DFT results

GW (G0W0 from PBE) run on orthorhombic germanium monoselenide finished: theoretical bandgap = 1.1 eV; vs measured: band gap = 1.0 eV (single crystal, optical absorption)
DFT-PBEsol run on β-tridymite SiO2 (P63/mmc) finished: theoretical smallest direct gap = 5.471 eV; vs measured: SiO2 (P42/mnm): optical gap = 8.75 eV (single crystal, 290 K, optical absorption threshold)
PBE+D4 run on Al3Ga3N5Sb (P3m1, No. 156) finished: DOS within ~0.4 eV of EF = 0.106 states/eV per atom
vdW-DF-cx run on MoVSi (P-62m, No. 189), pressure: 3 GPa finished: V/N = 14 Å³ per atom
r²SCAN+D4 run on Mg3Cu2P2S (P4/mmm) finished: DOS within ~0.2 eV of EF = 0.430 states/eV per atom
PET-OMat-S (machine-learned potential) run on Cu5Ni5La2 (Amm2, No. 38), under biaxial strain of -4.5% in the (001) plane finished: V/N = 14 Å³ per atom
PBE+D3(BJ) run on ScB5N6 (P-6m2) finished: density = 2.489 g/cm³, mean NN distance = 1.587 Å, lattice parameter along the a axis = 2.748 Å, unit cell dimension c = 18.68 Å, ⟨d⟩ from the Sc site to its 3 NNs = 1.586 Å
SCAN run on CuRbO (I4/mmm, No. 139), initialized in the I-4m2 phase (remark: doubtful: it includes the strain energy of another functional's geometry) finished: total-energy difference E − E_I4/mmm = -0.01 meV/atom
DFT-PBEsol run on rock-salt chromium mononitride, -3% uniaxial strain parallel to [111] (remark: not the ground state) finished: V/N = 8 Å³ per atom; vs measured: unstrained CrN (Fm-3m): volume = 8.92 Å³/atom (diffraction)
HSEsol run on Bi2K3PS6 (P-3m1, No. 164) finished: theoretical bandgap = 0.5 eV
DFT-r2SCAN run on TbAs (terbium arsenide) (I4/mmm, No. 139) finished: largest local magnetic moment (spin contribution) = 5.812 μ_B; vs measured: TbAs (Fm-3m): ordered moment = 7.7 μB (for Tb, at a low temperature, by neutron diffraction)
DFT-r2SCAN run on WCePb2S6 (P4/mmm, No. 123) (remark: doubtful) finished: magnetic moment per atom = 0.0 μB per atom
DFT-PBE run on RuCoNiSi6 (I4mm) finished: DOS within ~0.2 eV of EF = 0.399 states/eV per atom
DFT-PBEsol run on Al4Ni3Co (Im-3m, No. 229), under biaxial strain of -0.5% in the (001) plane finished: V/N = 12 Å³ per atom
DFT-PBEsol run on CaIrO3 (calcium iridate) (I4/mcm, No. 140) finished: theoretical bandgap = 0.0 eV; vs measured: CaIrO3 (post-perovskite, Cmcm): band gap = 0.34 eV (resistivity)
rSCAN run on CaNb2O6 (P42/mnm), -3.6% biaxial strain in the (001) plane finished: average electron effective mass = 1.37 m₀
PET-OMAD-S (machine-learned potential) run on MgSnN2 (R3m) finished: V/N = 14 Å³ per atom
DFT-PBE run on AuScC2 (P4/nmm, No. 129) finished: theoretical bandgap = 0.0 eV
r²SCAN+rVV10 run on VMoBr6 (P-31m) (remark: doubtful: it includes the strain energy of another functional's geometry) finished: heat of formation = -1.2 eV per atom
DFT-PBE run on LaCuOTe (P4/nmm) (remark: doubtful) finished: average electronic part of the relative permittivity = 9.203, directionally averaged long-wavelength refractive index = 3.034
DFT-PBE run on MoVSi4 (P2, No. 3) finished: heat of formation = -0.5 eV per atom
DFT (LDA) run on Au4NBr (P-43m, No. 215) finished: hole conductivity effective mass (directional harmonic mean) = 0.328 m₀, G_Hill = 0.95 GPa, E_Hill = 2.84 GPa, elastic stiffness coefficient c11 = 88.60 GPa, elastic stiffness coefficient c12 = 86.66 GPa
DFT-r2SCAN run on Ga3N2As (P3m1), +0.5% biaxial strain in the (0001) plane finished: DOS within ~0.2 eV of EF = 0.083 states/eV per atom, strain energy per atom = 0.588 meV/atom, mean in-plane stress (negative in compression) = 1.334 GPa
DFT-PBE run on Al2GaInO6 (R3, No. 146), under biaxial strain of +2.4% in the (0001) plane finished: hole conductivity effective mass (directional harmonic mean) = 1.694 m₀, strain energy per atom = 14.75 meV/atom, mean in-plane stress (negative in compression) = 9.810 GPa